DFT results

| formula | symmetry | system | method | remark | V/N [A^3/atom] | expt. |
|---|---|---|---|---|---|---|
| BeCd$_{2}$SeTe$_{2}$ | P3m1 | - | revPBE+D3(BJ) | - | 27 | - |
| ordered Cd$_{0.5}$Hg$_{0.5}$S$_{0.5}$Se$_{0.5}$ | P3m1 | biaxially strained by -3% in the (0001) plane | Stillinger-Weber (force field) | - | 25 | - |
| HoFe4Bi12 | Immm | - | DFT (PBE) | - | 27 | - |
| titanium monosilicide (TiSi) | Cmmm | under uniaxial strain of -1% in the [010] direction | DFT (PBEsol) | - | 14 | - |
| MgAgAs-type NiLuSb | - | biaxially strained by +3.6% in the (111) plane | DFT (PBEsol) | - | 21 | unstrained NiLuSb (F-43m): volume = 20.04 Å³/atom (diffraction) |
| ordered Ge$_{0.5}$Si$_{2.5}$N$_{4}$ | R-3m | biaxially strained by -0.75% in the (0001) plane | GFN1-xTB (tight binding) | - | 9 | - |
| strontium titanate (SrTiO$_{3}$) | R3m | - | SevenNet-l3i5 (machine-learned potential) | - | 12 | SrTiO3 (Pm-3m): volume = 11.85 Å³/atom (diffraction) |
| CdZn2Te3 | C2221 | +0.75% biaxial strain in the (100) plane | r2SCAN meta-GGA | - | 31 | - |
| TaSi$_{2}$CGe$_{2}$ | P3m1 | at 6 GPa | DFT (PBEsol) | doubtful: the cells may differ in a second way, such as a distortion that only some of them made, so their differences needn't come from the stated change | 15 | - |
| GeHfCSn | Pmm2 | - | DFT (PBE) | - | 21 | - |
| Ge$_{2}$Sb$_{2}$O$_{5}$ | P-3m1 | - | DFT-LDA | - | 14 | - |
| RhCo | P4/mmm | - | CHGNet 0.3.0 (machine-learned potential) | - | 13 | - |
| TiMoRu2N2 | P4mm | - | DFT-LDA | - | 11 | - |
| MoNbN$_{2}$ | Pmm2 | - | DFT (PBEsol) | - | 10 | - |
| CrFeRh4Ge2 | R-3m | - | DFT (PBEsol) | - | 13 | - |
| nickel oxide (NiO) | P4$_{2}$/mmc | under uniaxial strain of -2% in the [100] direction | r2SCAN meta-GGA | - | 10 | unstrained NiO (Fm-3m): volume = 9.11 Å³/atom (diffraction) |
| SnHgSTe | Pmn21 | - | DFT-LDA | - | 28 | - |
| Pb$_{2}$SnO$_{6}$ | C2/m | - | DFT (PBEsol) | - | 13 | - |
| ordered Zr$_{0.5}$Ti$_{0.5}$S$_{2}$ | P-4m2 | at 8 GPa | GFN1-xTB (tight binding) | - | 17 | - |
| lead metaantimonate (PbSb$_{2}$O$_{6}$) | P-31m | - | MACE-MPA-0 (machine-learned potential) | - | 15 | volume = 14.54 Å³/atom (diffraction) |
| CdSn$_{4}$S$_{3}$Te$_{2}$ | R3m | - | DFT (PBE) | - | 27 | - |
| ZB gallium arsenide | - | - | r2SCAN+D4 | - | 22 | volume = 22.59 Å³/atom (diffraction) |
| NbW$_{2}$VS$_{8}$ | Pmm2 | under uniaxial strain of -1% in the [100] direction | PBE+D3(BJ) | - | 17 | - |
| Zn7S6Se | Imm2 | -1% biaxial strain in the (001) plane | DFT (PBEsol) | - | 20 | - |